{"formula": "SnGe₂O₆", "sg": "C222", "xc": "LDA", "calculated minimum direct band gap [eV]": 2.436}
{"formula": "VMo₂S₄Se₂", "case": "sheet", "xc": "r2SCAN", "remark": "doubtful", "vacuum work function [eV]": 5.59}
{"formula": "Pb2SSe", "sg": "R3m", "xc": "r2SCAN", "calculated VBM–CBM gap [eV]": 1.11, "measured": "PbS0.5Se0.5 (alloy, Fm-3m): band gap = 0.33 eV (300 K)"}
{"formula": "silver aluminum oxide AgAlO₂", "sg": "P6₃/mmc", "case": "biaxially strained by +4.5% in the (0001) plane, cell otherwise fixed", "xc": "PBE0@PBE", "calculated minimum direct band gap [eV]": 4.855}
{"formula": "lutetium gallium aluminum oxide LuGaAl₂O₆", "sg": "R3", "case": "under biaxial strain of -1.2% in the (10-10) plane", "xc": "CHGNet 0.3.0 (machine-learned potential)", "V/N [Å^3/atom]": 10.0}
{"formula": "CsSnClI2", "sg": "Pmmm", "case": "-1.5% uniaxial strain along [010]", "xc": "revPBE", "harmonic average of the effective mass of holes over crystal directions [mₑ]": 0.431, "energy relative to the unstrained structure [meV/atom]": 1.389, "σ (uniaxial, tension positive) [GPa]": -0.622}
{"formula": "tantalum molybdenum sulfide TaMoS₄", "case": "sheet, biaxial in-plane strain ε = +3%", "xc": "PBEsol", "mean nearest-neighbour distance [Å]": 2.434, "z_max − z_min of the atomic positions [Å]": 3.050, "d_min(S–first shell) [Å]": 2.429, "d_max from S to its first coordination shell [Å]": 2.474}
{"formula": "α-CsCl", "sg": "Pm-3m", "case": "+1.5% biaxial strain in the (001) plane", "xc": "revPBE", "energy relative to the unstrained structure [meV/atom]": 2.002, "average in-plane stress (σxx + σyy)/2 (tensile > 0) [GPa]": 0.548}
{"formula": "ordered Ba₀.₅Ca₀.₅H₂", "sg": "Pmn2₁", "xc": "HSE06@PBE", "calculated VBM–CBM gap [eV]": 3.48}
{"formula": "Ru-Cu-Al compound RuCu₉Al₂", "sg": "P-3m1", "xc": "LDA", "density of states within about 0.4 eV of the Fermi energy [states/eV per atom]": 0.478}
{"formula": "Ga₂B₂N₃P", "sg": "Cm", "case": "at the lattice parameters of Al₂B₂N₃P", "xc": "PBE", "harmonic average of the effective mass of holes over crystal directions [mₑ]": 0.472}
{"formula": "Zn₃Se₂Te", "sg": "P-3m1", "xc": "PBE", "formation energy [eV per atom]": -0.32}
{"formula": "ordered W₀.₅Mo₀.₅S₁.₇₅Se₀.₂₅", "sg": "P3m1", "xc": "MACE-MPA-0+D3(BJ) (machine-learned potential)", "formation energy [eV per atom]": -0.93}
{"formula": "Mg4S2SeTe", "sg": "P3m1", "xc": "PBE", "θD from elastic constants [K]": 267.0}
{"formula": "beta-NiAs₂", "xc": "revPBE", "density of states within about 0.2 eV of the Fermi energy [states/eV per atom]": 0.404}
{"formula": "3R-CaSi₂", "sg": "R-3m", "case": "biaxially strained by +2.4% in the (0001) plane, cell otherwise fixed", "xc": "PBE", "density of states within about 0.2 eV of the Fermi energy [states/eV per atom]": 0.237, "average vF [10⁵ m/s]": 4.125, "energy relative to the unstrained structure [meV/atom]": 12.66, "average in-plane stress (σxx + σyy)/2 (tensile > 0) [GPa]": 3.557}
{"formula": "Ba₂SbI", "sg": "P4/mmm", "xc": "PET-MAD-S 1.6 (machine-learned potential)", "elastic stiffness constant C44 [GPa]": 8.20, "Poisson's ratio (Voigt–Reuss–Hill average)": 0.272, "longitudinal wave velocity of the polycrystalline aggregate [km/s]": 3.138, "shear sound speed (polycrystalline) [km/s]": 1.756, "θD from elastic constants [K]": 164.7}
{"formula": "ordered BaZr₀.₅Ti₀.₅O₃", "sg": "P4mm", "case": "under biaxial strain of -2.4% in the (001) plane", "xc": "rigid-ion Morse (force field)", "remark": "doubtful", "energy relative to the unstrained structure [meV/atom]": 18.06, "average in-plane stress (σxx + σyy)/2 (tensile > 0) [GPa]": -9.162}
{"formula": "Ga₄Ta₂ScYAs₄", "sg": "C222", "case": "+2% [100] uniaxial strain", "xc": "r2SCAN", "density of states within about 0.4 eV of the Fermi energy [states/eV per atom]": 0.402}
{"formula": "ReO3-type ScF₃", "xc": "PBEsol", "calculated minimum direct band gap [eV]": 6.735}
{"formula": "cesium iron zirconium fluoride CsFeZrF₇", "sg": "Cmcm", "xc": "PBE+U", "net magnetization [μB/atom]": 0.40}
{"formula": "CdS", "sg": "P63mc", "case": "-0.75% uniaxial strain along [0001]", "xc": "Stillinger-Weber (force field)", "V/N [Å^3/atom]": 24.7, "measured": "unstrained CdS (F-43m): volume = 24.81 Å³/atom (diffraction)"}
{"formula": "ordered As₂Se₀.₅S₀.₅", "sg": "Pc", "case": "at a pressure of 1 GPa", "xc": "r2SCAN+D3(BJ)", "density of states within about 0.4 eV of the Fermi energy [states/eV per atom]": 0.297}
{"formula": "ordered In₀.₄Ga₀.₆As", "sg": "C2", "xc": "vdW-DF", "formation energy [eV per atom]": -0.32}